Calculated properties

When C4H12I4N2 (P-1) at ambient pressure is measured, the volume is 14.74 Å³/atom (295 K, diffraction). At the HSE06 hybrid DFT level, C4H12I4N2 (P-1) (at 4 GPa) shows a volume per atom of 12 Å^3/atom.

At the r2SCAN meta-GGA level, monoclinic Ag2HgSe2SiTe2 (Pm) shows a volume per atom of 29 Å^3/atom.

At the DFT (PBEsol) level, tetragonal Ag4SnTe4 (I-42m) shows a volume per atom of 28 Å^3/atom.

According to r2SCAN meta-GGA, Be3Zn3S4Te2 (P3m1) (-1.5% biaxial strain in the (0001) plane) has a volume per atom of 19 Å^3/atom.

According to MACE-MPA-0 (machine-learned potential), Hf2TaV3C4 (P-3m1) has a volume per atom of 13 Å^3/atom.

At the DFT (PBEsol) level, Ta6PdSn (P3) shows a volume per atom of 18 Å^3/atom.

At the r2SCAN meta-GGA level, Ca3La6BC2Ga3 (C2/m) shows a volume per atom of 27 Å^3/atom.

Experimentally, B2Ta (P6/mmm) has a volume of 8.90 Å³/atom (diffraction). According to r2SCAN meta-GGA, AlB2-type B2Ta has a volume per atom of 9 Å^3/atom.

According to PET-OMAD-S (machine-learned potential), ZnV2Se4 (C2/m) (+0.5% biaxial strain in the (001) plane) has a volume per atom of 18 Å^3/atom.

According to HSE06 hybrid DFT, orthorhombic Al2CuNi2Pt (Amm2) has a volume per atom of 13 Å^3/atom.

According to r2SCAN meta-GGA, In4Ga2P3As3 (P-4m2) has a volume per atom of 25 Å^3/atom.

At the DFT (PBEsol) level, rhombohedral CoGeSr2 (R3m) shows a volume per atom of 30 Å^3/atom.

According to PET-OMat-S (machine-learned potential), monoclinic BiTe2 (C2/m) has a volume per atom of 36 Å^3/atom.

According to DFT (PBEsol), rhombohedral CaIr3LaRh (R-3m) has a volume per atom of 18 Å^3/atom.

According to DFT (PBEsol), cubic Ba2O6RuSr (Fm-3m) has a volume per atom of 15 Å^3/atom.

At the r2SCAN meta-GGA level, orthorhombic GaNiTa (Cmcm) (-2% biaxial strain in the (010) plane) shows a volume per atom of 14 Å^3/atom.